Calculated properties

compound & space group & case & expt. & theory & remark & result \\
\hline
PdPt₃Ge₂Si₂ & Pm & - & - & PET-OMAD-S (machine-learned potential) & - & lowest Γ-point phonon frequency excluding acoustic modes (imaginary reported as negative) 46.96 cm-1 \\
alpha-Si₃N₄ & - & (0001) biaxial strain, ε = +0.8% & - & LDA & - & strain perpendicular to the (0001) plane -0.461 % \\
ZnCdMg₂O₄ & P3m1 & - & - & GW (G0W0 from PBEsol) & - & calculated band gap 2.16 eV \\
GaSb & - & - & - & PET-MAD-S 1.6 (machine-learned potential) & - & cell volume per atom 28.9 Å^3/atom \\
MoWS₄ & P6̄m2 & -1.2% strain applied along the [112̄0] axis & unstrained MoWS4 (alloy, P63/mmc): band gap 1.4 eV (photoluminescence at ambient conditions) & PBE0@PBE & - & calculated band gap 1.95 eV \\
FeTlCaF₆ & P3̄1c & - & - & PBE+U & - & formation energy from the elements -3.02 eV per atom \\
GeSn₂N₄ & Pm & under 4 GPa & - & PET-OMAD-S (machine-learned potential) & - & cell volume per atom 14.2 Å^3/atom \\
schafarzikite-type CoSb₂O₄ & - & - & ordered moment 3.73 μB (for Co, neutron powder diffraction) & PBE+U & - & largest local spin magnetic moment μ_spin 2.720 Bohr magnetons \\
Al₃GaO₆ & R3̄ & R3̄ atomic arrangement with 50% mixed pairs & - & PBE+D3(BJ) & doubtful: it includes the strain energy of another functional's geometry & energy per atom referenced to the R3 atomic arrangement 3.102 meV per atom \\
AgCoSi₂ & Pmc2₁ & -3% (100) biaxial strain, out-of-plane dimension fixed & - & revPBE & - & density of states within about 0.2 eV of the Fermi energy 0.335 states/eV per atom \\
GaCa₂Sb & Amm2 & - & - & PBEsol & - & unit-cell parameter a 4.187 Å; cell parameter along the b axis 4.577 Å; unit-cell edge length c 11.27 Å; density 4.178 g/cm3; average nearest-neighbour interatomic distance 2.954 Å \\
PbSiGe2 & P3m1 & - & - & PBEsol & - & cell volume per atom 25.9 Å^3/atom \\
Cd₃SeTe₂ & Cm & -0.5% strain applied along the [001] axis & - & PBE & - & harmonic average of the effective mass of holes over crystal directions 0.150 m_e \\
TiSi₃O₈ & R3̄m & -2.25% (112̄0) biaxial strain, out-of-plane dimension fixed & - & PBEsol & - & harmonic average of the effective mass of holes over crystal directions 1.984 m_e; E(ε) − E(0) -8.197 meV per atom; average of the two in-plane principal stresses (tension taken as positive) 0.505 GPa \\
Al₃PAs₂ & P3m1 & - & - & AM05 & - & harmonic average of the effective mass of holes over crystal directions 0.267 m_e \\
CaF₂ & Fm3̄m & (001) biaxial strain, ε = -1% & - & PBEsol & - & E(ε) − E(0) 2.029 meV per atom; average of the two in-plane principal stresses (tension taken as positive) -1.917 GPa \\
In2BAlN4 & I-4 & +2% biaxial strain in the (001) plane & - & PBEsol+D3 & doubtful & harmonic average of the effective mass of holes over crystal directions 0.425 m_e \\
Al₂GaScN₄ & P3m1 & - & - & PBE & - & density 3.922 g/cm3; average nearest-neighbour interatomic distance 1.943 Å; unit-cell parameter a 3.243 Å; unit-cell edge length c 10.45 Å; ⟨d⟩ from the Sc site to its 4 NNs 2.056 Å \\
CsCdIBr2 & P4/mmm & - & - & r2SCAN & - & average electron effective mass 0.16 m_e \\
Sc2Ge2Te5 & P-3m1 & +0.8% biaxial strain in the (10-10) plane & - & rev-vdW-DF2 & - & unit-cell edge length c 17.20 Å; density 5.579 g/cm3; average nearest-neighbour interatomic distance 2.918 Å; d_min(Ge–first shell) 2.967 Å; maximum first-shell bond length around germanium 3.002 Å; strain perpendicular to the (101̄0) plane -0.386 % \\
Ti₅S₂Se₈ & P3̄m1 & - & - & LDA & - & density of states within about 0.4 eV of the Fermi energy 0.336 states/eV per atom \\
GaIn₃Se₂S₂ & R3m & - & - & PBE+D3(BJ) & - & average electron effective mass 0.14 m_e \\
BiBr & C2/m & - & - & r2SCAN+D3(BJ) & - & cell volume per atom 35.0 Å^3/atom \\
TiSnSe4 & P-3m1 & +1.5% biaxial strain in the (0001) plane & - & PBE+D3(BJ) & - & strain perpendicular to the (0001) plane -1.252 % \\